Computed values

anatase-type zirconia, +1.5% uniaxial deformation along [001] / LDA / average volume per atom: 14.0 Å^3/atom [observed: unstrained ZrO2 (P21/c): volume = 11.70 Å³/atom (diffraction)]
WMo3S6Se2 (space group P3m1), +3% biaxial strain in the (0001) plane / GFN1-xTB (tight binding) (remark: doubtful: it relaxed to a cell whose proportions differ from the given one's by over 8%) / average volume per atom: 19.0 Å^3/atom
monoclinic WSeTe (space group #8), (001) in-plane biaxial strain of -1.6% / rVV10 / average volume per atom: 23.4 Å^3/atom
tetragonal Cu$_{2}$Ni (space group #139) / MACE-MPA-0 (machine-learned potential) / average volume per atom: 11.6 Å^3/atom
orthorhombic AgBS$_{2}$ (space group #26) / rev-vdW-DF2 / average volume per atom: 19.1 Å^3/atom
CdHg2Te3 (space group C2) / PBEsol / average volume per atom: 30.1 Å^3/atom
monoclinic NbHf$_{2}$TiO$_{8}$ (space group #3), +1.5% uniaxial deformation along [010] / MACE-MPA-0 (machine-learned potential) / average volume per atom: 13.5 Å^3/atom
rhombohedral ordered ZnSn$_{0.5}$Si$_{0.5}$O$_{3}$ (space group #146), (0001) in-plane biaxial strain of +1% / MACE-MPA-0+D3(BJ) (machine-learned potential) / average volume per atom: 10.5 Å^3/atom